ZnTe, (101̄0)-cut slab, roughly 7 Å in thickness, outermost Te sites occupied by O
functional: PBEsol
valence band maximum below the vacuum level: 5.42 eV

AlBN₂ in Cm, #8
functional: PBE+D3(BJ)
computed largest eigenvalue gap in the neighborhood of the Fermi level: 3.039 eV
computed energy gap between occupied and unoccupied states: 3.039 eV

ordered Ta₀.₅Nb₀.₅MoAs₄ in P1, #1
functional: LDA
mean atomic volume: 17.1 Å3/atom

CaF2-type CoSi₂, neutral V_Co, Si-rich environment, 24 atoms per supercell
functional: PBE
energy of formation: 1.12 eV

ilmenite-type MnGeO3 in R-3, Sn substituting for Ge, 1 in 8
functional: PBEsol
net magnetic moment of the simulation cell (spin only): 0.001 Bohr magnetons
max. atomic spin moment m_s: 4.387 Bohr magnetons

rhombohedral Sb₂Se₃, nanosheet, 1-layer
functional: HSE06+D3(BJ)
electron affinity: 4.69 eV
expt.: Sb2Se3 (Pnma): electron affinity 4.15 eV

(101̄0) 2H-InAs surface, 3.8 Å thick layer
functional: PBE
computed E_g^dir: 1.349 eV
expt.: InAs (wurtzite, P63mc): band gap 0.48 eV (nanostructure, 10 K, polarized photocurrent spectroscopy)

Bi2OS2 in P4/nmm, sheet, 2 layers
functional: r²SCAN+D3(BJ)
valence band maximum below the vacuum level: 5.09 eV

(111) AuCu3-type YSn₃ surface in Pm3̄m, #221, 5.4 Å thick layer
functional: PBE
density of states N(E) averaged over approximately E_F ± 0.2 eV: 0.560 states/eV per atom

Pb₃BrI₅ in P3m1, #156
functional: rVV10
lattice parameter a: 4.584 angstrom
c: 20.64 angstrom

FeCoO₄ in P2/m, #10
functional: LDA
density of states N(E) averaged over approximately E_F ± 0.2 eV: 0.716 states/eV per atom
spin polarization near E_F: -67.86 %
max. atomic spin moment m_s: 1.798 Bohr magnetons

ordered Sc₀.₂₅In₀.₅Ga₀.₂₅N in P3m1, #156, neutral V_In (site 1 of 2), 32-atom supercell, elemental reference states
functional: MACE-MPA-0 (machine-learned potential)
energy of formation: 4.35 eV